DFT results

Ta₂WCN₂ (space group P1)
functional: MVS
electronic DOS in a window of about ±0.4 eV centered on the Fermi energy: 0.124 states/eV per atom

Co₇Cu (space group Fm3̄m), neutral copper vacancy, cell size N_atoms = 32
functional: r2SCAN+rVV10
remark: doubtful
total magnetization of the cell: 52.1 Bohr magnetons

IrCoPtAl (space group P4mm), (110) surface, 7.8 Å film
functional: GGA-PBEsol
surface formation energy: 2.34 J/m²

KNa₂AsS₄ (space group I4̄2m)
functional: DD-PBE0
calculated widest gap in the density of states around EF: 4.125 eV
calculated E_LUMO − E_HOMO: 4.125 eV

Al₃BP₂As₂ (space group R3m)
functional: LDA
calculated widest gap in the density of states around EF: 0.671 eV
calculated E_LUMO − E_HOMO: 0.671 eV

InSiTe₃, gallium-on-indium substitution in a sheet, 1 out of 6
functional: GGA-PBEsol
IP: 5.21 eV

Cs₂ThI₆(111) slab (space group Fm3̄m), 6.9 Å slab
functional: HSE06
calculated smallest valence-to-conduction band gap at the same k-point: 4.297 eV

AcZnAsO(100) slab (space group P4/nmm), 4.1 Å slab
functional: HSE06
electron affinity (EA): 2.91 eV

CoNiAl₆ (space group R3m), neutral aluminum vacancy (site 1 of 6), 32-site supercell, all Δμ = 0 relative to the elemental phases
functional: r²SCAN
remark: doubtful: it includes the strain energy of another functional's geometry
formation energy E_f: 0.78 eV

Pt₄S₂Se₅Te (space group P3m1), neutral sulfur vacancy (site 1 of 2), cell size N_atoms = 36
functional: HSE06+D3(BJ)
electronic DOS in a window of about ±0.4 eV centered on the Fermi energy: 0.176 states/eV per atom

SrY₂Al₉ (space group R3̄m), neutral yttrium interstitial, cell size N_atoms = 48
functional: GGA-PBEsol
electronic DOS in a window of about ±0.4 eV centered on the Fermi energy: 0.481 states/eV per atom

TaMo₆(112̄0) slab (space group R3̄), 5.9 Å slab
functional: r²SCAN
surface formation energy: 3.35 J/m²

kesterite copper zinc germanium sulfide
functional: HSE06
calculated widest gap in the density of states around EF: 1.998 eV
calculated E_LUMO − E_HOMO: 1.998 eV
observed: band gap = 2.25 eV (single crystal, spectroscopic ellipsometry at room temperature)

La₃Rh₂NiSn₃ (space group P6̄2m)
functional: r²SCAN
electronic DOS in a window of about ±0.2 eV centered on the Fermi energy: 0.525 states/eV per atom

Cs₆AgAu₃I₂ (space group C2)
functional: r²SCAN
remark: doubtful
effective mass of electrons: 0.82 mₑ

AuCu₄Sn₃ (space group Pmm2), silver-on-gold substitution, 1 out of 4
functional: vdW-DF-cx
remark: doubtful: it includes the strain energy of another functional's geometry
ΔE_sub: 0.28 eV

Ti₃NbGe₅Si₃ (space group P2), zinc-on-germanium substitution (next to 4 Ge, 1 Nb, 5 Si and 4 Ti), 1 out of 15
functional: r²SCAN
cell length a: 4.940 Å
unit-cell parameter b: 8.492 Å
c: 5.006 Å
average nearest-neighbor distance at the 14-coordinate dopant site: 2.870 Å
lattice volume change on a per-atom basis: 0.051 %

Mg₃Ga(111) slab (space group Pm3̄m), 12.4 Å slab
functional: LDA
work function: 3.57 eV

Sc4ZrNi2Bi (space group Fmmm), Mg substituting for Bi, 1 in 4
functional: r2SCAN+SOC
electronic DOS in a window of about ±0.4 eV centered on the Fermi energy: 1.002 states/eV per atom

LaGa₄Al(110) slab (space group Cmcm), 12.9 Å slab
functional: r2SCAN+SOC
work function: 3.32 eV

Ba₃ZnNi₂O₆ (space group C2)
functional: rigid-ion Morse (force field)
shear sound speed (polycrystalline): 2.253 km s⁻¹
elastic-constant Debye temperature TD: 291.5 K

Ba₂IrGaN (space group P4/mmm), strontium-on-barium substitution, 1 out of 12
functional: rMS-RPBEl
electronic DOS in a window of about ±0.4 eV centered on the Fermi energy: 0.585 states/eV per atom

Zr₄GaC₂ (space group Cmcm), neutral gallium vacancy, 42-site supercell, all Δμ = 0 relative to the elemental phases
functional: r2SCAN-L
remark: doubtful: it includes the strain energy of another functional's geometry
formation energy E_f: 2.68 eV

molybdenum diarsenide (MoAs₂) (space group C2/m), calcium-on-molybdenum substitution, dopant: Ca, 25%
functional: GGA-PBEsol
electronic DOS in a window of about ±0.4 eV centered on the Fermi energy: 0.327 states/eV per atom